PW91 run on Sn2ZrBa3O9 (space group P4/mmm) (remark: doubtful: it includes the strain energy of another functional's geometry) finished: formation energy from the elements = -2.6 eV atom⁻¹
PBEsol run on AlGaP2 (space group P-4m2) finished: formation energy from the elements = -0.5 eV atom⁻¹
PBE run on Co3CdO4 (space group Pm) (remark: not the ground state) finished: formation energy from the elements = -0.7 eV atom⁻¹
PBEsol run on SnPb5S4Se2 (space group P1) finished: formation energy from the elements = -0.5 eV atom⁻¹
PBEsol run on Mo3W4 (space group I4mm) finished: formation energy from the elements = 0.4 eV atom⁻¹
PBEsol run on Sn2CuIn (space group P-6m2) finished: formation energy from the elements = 0.0 eV atom⁻¹
PBE run on Mg8YCs (space group C2/m) finished: formation energy from the elements = 0.1 eV atom⁻¹
rSCAN run on Ta2S5 (space group Cmmm) (remark: doubtful: it includes the strain energy of another functional's geometry) finished: formation energy from the elements = -0.8 eV atom⁻¹
SevenNet-l3i5 (machine-learned potential) run on Al5In2As7 (space group I-4m2) finished: formation energy from the elements = -0.4 eV atom⁻¹
PBE+U run on V2ZrCaO8 (space group I-4m2) finished: formation energy from the elements = -3.0 eV atom⁻¹
LDA run on HfSnS4 (space group P2/m) (remark: doubtful: it includes the strain energy of another functional's geometry) finished: formation energy from the elements = -1.0 eV atom⁻¹
vdW-DF-C09 run on MgCdZn2O4 (space group R3m) (remark: doubtful: it includes the strain energy of another functional's geometry) finished: formation energy from the elements = -1.9 eV atom⁻¹
MACE-MPA-0 (machine-learned potential) run on Ni2CuSn (space group P3m1) finished: formation energy from the elements = -0.1 eV atom⁻¹
vdW-DF-C09 run on Ag4CdSb2 (space group R-3m) (remark: doubtful: it includes the strain energy of another functional's geometry) finished: formation energy from the elements = 0.1 eV atom⁻¹
rev-vdW-DF2 run on ZnHg2Se3 (space group P3m1) (remark: doubtful: it includes the strain energy of another functional's geometry) finished: formation energy from the elements = -0.3 eV atom⁻¹
PET-OMat-S (machine-learned potential) run on ZrSi2Ge3 (space group P3m1) finished: formation energy from the elements = 0.2 eV atom⁻¹
SevenNet-l3i5 (machine-learned potential) run on Mg3PbSe2Te2 (space group Pm) finished: formation energy from the elements = -0.8 eV atom⁻¹
r2SCAN run on Zn2HgO3 (space group P3m1) finished: formation energy from the elements = -1.1 eV atom⁻¹
PBE run on CoRuSi (space group Pm) (remark: doubtful: it includes the strain energy of another functional's geometry) finished: formation energy from the elements = -0.3 eV atom⁻¹
revTPSS run on zirconium silicate (space group Cmmm) (remark: doubtful: it includes the strain energy of another functional's geometry) finished: formation energy from the elements = -2.9 eV atom⁻¹; vs experiment: ZrSiO4 (I41/amd): formation enthalpy = -2034 kJ/mol
PBEsol run on NbVO4 (space group Cmmm) finished: formation energy from the elements = -2.6 eV atom⁻¹
PET-OMat-S (machine-learned potential) run on orthorhombic dimolybdenum carbide finished: formation energy from the elements = -0.2 eV atom⁻¹; vs experiment: formation enthalpy = -52.3 kJ/mol (orthorhombic, 298 K)
PET-OMat-S (machine-learned potential) run on β-KP2BiSe6 finished: formation energy from the elements = -0.4 eV atom⁻¹
rVV10 run on NiO8ICl (space group R3) finished: formation energy from the elements = -0.2 eV atom⁻¹
PBE run on HfZrO4 (space group P-4m2) (remark: doubtful: it includes the strain energy of another functional's geometry) finished: formation energy from the elements = -3.4 eV atom⁻¹
PBE+D3(BJ) run on 3R-tantalum disulfide, initial symmetry R3m, configuration 1 finished: formation energy from the elements = -1.2 eV atom⁻¹; vs experiment: TaS2 (phase not stated): formation enthalpy = -84.6 kcal/mol (298 K)
PBEsol run on CdBeSeTe (space group R3m) finished: formation energy from the elements = -0.2 eV atom⁻¹
LDA run on CrHfBa2O6 (space group P4/mmm) (remark: doubtful: it includes the strain energy of another functional's geometry) finished: formation energy from the elements = -3.2 eV atom⁻¹
PBE run on Ni5PdPt3Fe3 (space group Pm) finished: formation energy from the elements = -0.1 eV atom⁻¹
PET-OMat-S (machine-learned potential) run on GaIn2BN4 (space group Pm) finished: formation energy from the elements = -0.1 eV atom⁻¹
LDA run on PbAl2HfO6 (space group P4/mmm) (remark: doubtful: it includes the strain energy of another functional's geometry) finished: formation energy from the elements = -2.8 eV atom⁻¹
MACE-MPA-0 (machine-learned potential) run on sulvanite-type copper niobium sulfide finished: formation energy from the elements = -0.6 eV atom⁻¹